First-principles data

BaCoGaN2 (space group P1)
functional: DFT-r2SCAN
remark: the magnetic order is undecided
net magnetic moment μ: 0.00 Bohr magnetons per atom

monoclinic SrPrMn<sub>2</sub>O<sub>5</sub>F (space group P2<sub>1</sub>)
functional: DFT-r2SCAN
calculated density: 6.03 g/cm3
energy above the convex hull of competing phases: 64 meV/atom
DOS at E<sub>F</sub>: 0.10 per eV per atom

rhombohedral NiCo<sub>2</sub>SnO<sub>6</sub> (space group R-3)
functional: r²SCAN+U+rVV10
calculated density: 6.69 g/cm3
energy above the convex hull of competing phases: 71 meV/atom

triclinic Zn<sub>2</sub>Ge<sub>4</sub>(NH<sub>3</sub>)<sub>4</sub>(CH<sub>3</sub>)<sub>4</sub>SeS<sub>7</sub> (space group P1)
functional: DFT-HSE06
calculated bandgap: 3.65 eV

trigonal CaMgMo<sub>2</sub>N<sub>4</sub> (space group P-3m1)
functional: DFT-HSE06
calculated bandgap: 0.83 eV

Ca3RhBi3 (space group P21/m)
functional: DFT-r2SCAN
net magnetic moment μ: 0.00 Bohr magnetons per atom

triclinic GaVO<sub>3</sub> (space group P-1)
functional: r²SCAN+U
formation energy from the elements: -2.35 eV/atom

tetragonal Li<sub>2</sub>BaI<sub>4</sub> (space group I422)
functional: diffusion Monte Carlo on cohesion (with LDA's fixed nodes, against r²SCAN)
DMC correction to E<sub>coh</sub>: 0.09 eV/atom

orthorhombic Li<sub>5</sub>V<sub>3</sub>O<sub>6</sub>F<sub>2</sub> (space group Pmma)
functional: r²SCAN+U
formation energy from the elements: -2.61 eV/atom

tetragonal Nb<sub>4</sub>V<sub>12</sub>BeSiB<sub>8</sub> (112) (space group P4/mcc)
functional: DFT-r2SCAN
work function: 3.91 eV

NiSi9 (space group P63/mmc)
functional: DFT-r2SCAN
calculated density: 2.51 g/cm3
energy above the convex hull of competing phases: 305 meV/atom
cohesive energy: 4.47 eV/atom
DOS at E<sub>F</sub>: 0.32 per eV per atom

orthorhombic CuMnSbO<sub>4</sub> (space group Imma)
functional: r²SCAN+U
max. atomic moment: 4.21 μB
saturation magnetisation μ_0M_s: 0.00 T
absolute value of the spin polarization at E<sub>F</sub>: 0.00 %
energy of the lowest non-ferromagnetic order relative to the ferromagnetic state: -10 meV per magnetic atom

hexagonal Sc<sub>2</sub>MnAlBi (space group P6<sub>3</sub>/mmc)
functional: r²SCAN+rVV10
calculated density: 5.81 g/cm3
energy above the convex hull of competing phases: 130 meV/atom
cohesive energy: 4.10 eV/atom
DOS at E<sub>F</sub>: 0.48 per eV per atom

tetragonal Ni<sub>8</sub>Pd (space group I4/mmm)
functional: r²SCAN+DMFT at 600 K with a fixed double counting, paramagnetic
gap in the paramagnetic DMFT spectral function: 0.0 eV
maximum DMFT instantaneous local moment √⟨m_z²⟩: 1.02 μB
largest long-lived local moment along one axis in paramagnetic DMFT: 0.31 μB

BaTi3Ga5 (space group P63/mmc)
functional: DFT-r2SCAN
remark: the magnetic order is undecided
net magnetic moment μ: 0.00 Bohr magnetons per atom

Y2AgIn2 (space group P21/m)
functional: DFT-r2SCAN
calculated density: 6.70 g/cm3
energy above the convex hull of competing phases: 22 meV/atom
cohesive energy: 3.72 eV/atom
DOS at E<sub>F</sub>: 0.57 per eV per atom

orthorhombic Cd<sub>2</sub>MnO<sub>4</sub> (space group Pbam)
functional: r²SCAN+U
G: 58 GPa
E: 157 GPa

ilmenite-type MgGeO3 (space group R-3)
functional: DFT-HSE06
calculated bandgap: 5.94 eV
lab value: MgGeO3 (Pbca): optical gap = 5.68 eV (polycrystal, 295 K, diffuse reflectance)

hexagonal W<sub>3</sub>C<sub>2</sub> (space group P6<sub>3</sub>/mcm)
functional: DFT-r2SCAN
calculated density: 16.37 g/cm3
energy above the convex hull of competing phases: 178 meV/atom
cohesive energy: 7.79 eV/atom
DOS at E<sub>F</sub>: 0.34 per eV per atom

rhombohedral IrTeO<sub>6</sub> (space group R-3)
functional: DFT-r2SCAN
G: 98 GPa
E: 229 GPa

RhTi4N3 (space group R-3m)
functional: DFT-r2SCAN
bulk modulus: 250 GPa

monoclinic CuPtSe<sub>2</sub> (space group C2/m)
functional: r²SCAN+rVV10
calculated bandgap: 0.00 eV

tetragonal ZnCoO<sub>2</sub> (space group I-42d)
functional: r²SCAN+U
volume per atom: 11.9 Å³/atom

cubic ScTi<sub>3</sub>Pd<sub>12</sub> (space group Im-3m)
functional: DFT-r2SCAN
G: 92.2 GPa
E: 238 GPa